## Pb3Bi4Te6 [R-3m], interstitial H
r2SCAN+rVV10 results
H–host binding energy for a single guest atom: -1.05 eV
change in cell volume induced by one extra hydrogen atom: 16.0 Å3
total magnetic moment of the cell with one extra H atom relative to the pristine cell: 0.00 μB

## Cs3LiAg2TeS2 [P21/m]
HSE06+D3 results
calculated direct band gap: 2.11 eV
calculated Eg (with SOC): 2.00 eV
crystallographic density Dx: 5.45 g cm⁻³
energy relative to competing phases: 20 meV atom⁻¹

## YAlI6 (yttrium aluminum iodide) [P-1]
HSE06 results
calculated electronic band gap: 2.55 eV

## ScIn7O12 (scandium indium oxide) [R-3]
HSE06 results
calculated electronic band gap: 3.07 eV

## Ga2Se3 (gallium selenide) [P61]
r²SCAN results
bulk elastic modulus: 33 GPa
expt.: Ga2Se3 (Cc): bulk modulus = 51 GPa (powder, high-pressure X-ray diffraction)

## Pd8InB (palladium indium boride) [P3m1], (10-10) face
r²SCAN results
γ_surf: 1.57 J m-2

## BeSiAs2 [P-4m2]
r2SCAN+rVV10 results
G: 65 GPa
elastic modulus: 155 GPa

## Cu2NiSi (copper nickel silicide) [Cmce], (401) face, spin-unpolarized
r²SCAN results
γ_surf: 1.58 J m-2

## wurtzite SiC
HSE06, on the structure from r2SCAN results
high-frequency dielectric constant (HSE06): 6.44
expt.: electronic permittivity = 6.84 (2H, along c)

## PaAl3 [Pm-3m], (111) surface
r²SCAN results
γ_surf: 1.42 J m-2

## Zr3Re2OsSi2B [Amm2]
r²SCAN results
bulk elastic modulus: 228 GPa

## SrN2 (strontium nitride) [I4/mmm]
r2SCAN+rVV10 results
ΔEf: -0.73 eV atom⁻¹

## VTc2Ge [Fm-3m]
r2SCAN+rVV10 results
G: 115 GPa
elastic modulus: 303 GPa

## CuSiB6 [Cmce]
HSE06 results
calculated electronic band gap: 1.52 eV

## Cs4Li4Cu2Ga2Se5S3 [P2]
r²SCAN results
G: 17 GPa
elastic modulus: 42 GPa

## CsB3C2N2 [P-6]
r²SCAN results
mean atomic volume: 14.8 Å3/atom

## Lu2SCl4 [Pnna]
r²SCAN results
mean atomic volume: 33.1 Å3/atom

## Ni2SnAs [Pbcm], (010) surface, no spin
r2SCAN+rVV10 results
vacuum work function: 4.82 eV

## CsCuHfSe3 (cesium copper hafnium selenide) [Pnma]
HSE06 results
calculated direct band gap: 1.15 eV
calculated Eg (with SOC): 1.13 eV
expt.: CsCuHfSe3 (Cmcm): band gap = 1.2 eV (powder, diffuse reflectance)

## NaCaMnV2(PO4)3 [C2/c], neutral Mn vacancy
r2SCAN+U results
total magnetic moment difference (cell with one vacancy minus perfect cell): 3 μB

## Ir-Zn-Al compound Ir6ZnAl5 [Cmmm], (010) face
RPBE results
RPBE adsorption energy of H: -0.52 eV
adsorption energy of OH calculated with the RPBE functional: -0.06 eV
ΔE_H* − ΔE_OH* from RPBE: -0.45 eV

## Sc8Pt24B [P63mc], neutral Sc vacancy
r²SCAN results
total magnetic moment difference (cell with one vacancy minus perfect cell): 0.00 μB

## Rh20As3P8 [P4/mmm]
r²SCAN results
calculated electronic band gap: 0.00 eV

## Hf-Co-Ru-Al compound HfCoRu2Al2 [P-3m1]
r²SCAN results
ΔEf: -0.68 eV atom⁻¹

## CsSc2ThTe2 (cesium scandium thorium telluride) [P4mm], (001) face, same facet, different termination
r²SCAN results
γ_surf: 0.41 J m-2

## half-Heusler FeZrTe
r2SCAN+rVV10 results
bulk elastic modulus: 152 GPa

## Hf-Cu-Ag compound Hf3Cu2Ag [P4/nmm], neutral Cu vacancy
r²SCAN results
total magnetic moment difference (cell with one vacancy minus perfect cell): 0.18 μB

## Ba2Be2ThO6 [C2/m]
r²SCAN results
crystallographic density Dx: 6.22 g cm⁻³
energy relative to competing phases: 46 meV atom⁻¹
atomization energy per atom: 6.37 eV atom⁻¹

## LaWO4Cl [P21/c]
r²SCAN results
bulk elastic modulus: 21 GPa

## Hf4Cd4InB6 (hafnium cadmium indium boride) [P3m1]
r²SCAN results
mean atomic volume: 14.6 Å3/atom

## MgCN2 [R-3m]
r²SCAN results
calculated electronic band gap: 4.29 eV

## ordered SnSe0.75S1.25 [R3m]
r2SCAN+rVV10 results
crystallographic density Dx: 4.93 g cm⁻³
energy relative to competing phases: 8 meV atom⁻¹
atomization energy per atom: 3.60 eV atom⁻¹